Computed values

PBEsol predicts that CdSiCS (P3m1) (uniaxial strain ∥ [0001]: -0.5%) has a directionally averaged hole effective mass (harmonic mean) of 0.460 m₀, a strain energy per atom of 0.398 meV atom⁻¹ and a σ<sub>uniaxial</sub> (tensile > 0) of -1.517 GPa. PBE gives AuCuIn<sub>2</sub> (P-3m1) an atomic volume of 21.3 Å3/atom. PBE0 predicts that ordered Ga<sub>0.5</sub>Al<sub>0.5</sub>P<sub>0.5</sub>Sb<sub>0.5</sub> (Pmm2) ((010)-plane biaxial strain: -2%) has a calculated minimum vertical band gap of 1.685 eV. LDA gives LaTi3Si4 (Pm) (-2.4% biaxial strain in the (010) plane) an atomic volume of 16.4 Å3/atom. r²SCAN+D4 predicts that ordered Cd<sub>0.5</sub>Mg<sub>0.5</sub>S<sub>0.75</sub>Te<sub>0.25</sub> (Pmmm) (external pressure of 8 GPa) has a calculated band-gap energy of 0.00 eV. PW91+SOC gives wurtzite tin carbide a calculated minimum vertical band gap of 0.948 eV. PBEsol predicts that strontium titanium oxide (SrTiO<sub>3</sub>) (Amm2) has a m<sub>e</sub>* of 0.56 m₀. Experimentally, SrTiO3 (phase not stated) has an electron mass of 5 m_e (1.4e+20 carriers per cm³, 0.3 to 4 K, density-of-states, all ellipsoids, n-type, electronic heat capacity). r2SCAN gives indium(III) antimonide (InSb) (Pmmn) ((100)-plane biaxial strain: +0.5%) a calculated band-gap energy of 0.00 eV. As measured, unstrained InSb (ZnS type, F-43m) has a band gap of 0.17 eV (298 K). PBE+U gives cobalt aluminum oxide spinel (+3.6% biaxial strain parallel to (001), zero out-of-plane strain) a calculated band-gap energy of 3.79 eV. Experimentally, CoAl2O4 (Fd-3m) has a band gap of 3.9 eV (powder, nanostructure, diffuse reflectance). revTPSS predicts that bcc tantalum metal has a single-crystal elastic constant C44 of 88.71 GPa. In experiments on Ta (Im-3m), the C44 is 82 GPa (bcc, 300 K, adiabatic). r2SCAN predicts that a nanosheet of TiSnS<sub>2</sub>Se<sub>2</sub> has an electronic density of states near the Fermi level (within about 0.2 eV) of 0.129 states/eV per atom. rev-vdW-DF2 gives PdSeS (P2<sub>1</sub>/c) (uniaxial strain ∥ [001]: -1%) a σ<sub>uniaxial</sub> (tensile > 0) of -0.844 GPa. RPBE predicts that niobium phosphide (NbP) (P6<sub>3</sub>/mmc) (starting from the NiAs-type structure) has a calculated band-gap energy of 0.00 eV. As measured, NbP (I41md) has a band gap of 0 eV (a metal, no gap). r2SCAN gives WReO<sub>6</sub> (Cmmm) an atomic volume of 14.9 Å3/atom. r2SCAN predicts that MgAl<sub>2</sub>NbO<sub>6</sub> (R32) has an electronic density of states near the Fermi level (within about 0.2 eV) of 0.451 states/eV per atom. HSE06 predicts that LiH<sub>2</sub>OCl (Cmcm) ((100)-plane biaxial strain: +1.5%) has a calculated band-gap energy of 6.74 eV.